Calculated properties

ZnS (P63mc), at 2.5 GPa / DFT (r2SCAN) (remark: without LO-TO splitting) / top zone-centre optical mode 354 1/cm [experimental value: ZnS (F-43m) at ambient pressure: highest zone-centre phonon = 278 cm⁻¹ (at 16 K, by Raman scattering)]
ZnAt$_2$ (P4$_2$/nmc) / r2SCAN+D3(BJ) (remark: without LO-TO splitting) / top zone-centre optical mode 197 1/cm
ordered Mg$_{0.5}$Hg$_{0.5}$S (P$\bar{4}$m2), under 2 GPa / DFT-PBEsol (remark: without LO-TO splitting) / top zone-centre optical mode 370 1/cm
Ba2RuTlO6 (Fm-3m) / hybrid DFT (HSE06) (remark: not the ground state; without LO-TO splitting) / top zone-centre optical mode 772 1/cm
PtAu$_2$Zn$_3$ (P4/mmm) / DFT-PBEsol (remark: without LO-TO splitting) / top zone-centre optical mode 195 1/cm
B$_5$P$_2$AsBi$_2$ (C2) / DFT-PBEsol (remark: without LO-TO splitting) / top zone-centre optical mode 735 1/cm
Ga$_3$Al$_2$As$_4$Sb (Imm2) / PET-OMat-S (machine-learned potential) (remark: without LO-TO splitting) / top zone-centre optical mode 363 1/cm
ScAuZnAl (F$\bar{4}$3m) / DFT (r2SCAN) (remark: without LO-TO splitting) / top zone-centre optical mode 241 1/cm
InAl3P2Sb2 (C2) / DFT (r2SCAN) (remark: without LO-TO splitting) / top zone-centre optical mode 421 1/cm
Mn$_5$Pt (Cmmm) / PET-OMat-S (machine-learned potential) (remark: without LO-TO splitting) / top zone-centre optical mode 235 1/cm
CaZn$_2$P (Cm) / DFT (r2SCAN) (remark: doubtful; without LO-TO splitting) / top zone-centre optical mode 301 1/cm
Li2CdPbO4 (I-42m) / DFT-PBEsol (remark: without LO-TO splitting) / top zone-centre optical mode 541 1/cm
Mg$_2$CdZn$_2$Se$_5$ (R3m) / DFT (r2SCAN) (remark: without LO-TO splitting) / top zone-centre optical mode 323 1/cm
RhPt$_2$Zn$_4$ (I4/mmm) / DFT-PBEsol (remark: without LO-TO splitting) / top zone-centre optical mode 256 1/cm
Ti$_3$SbGa$_2$N$_2$ (P3m1) / DFT-PBEsol (remark: without LO-TO splitting) / top zone-centre optical mode 591 1/cm
Sc2PdCu2 (I4/mmm) / DFT (r2SCAN) (remark: without LO-TO splitting) / top zone-centre optical mode 279 1/cm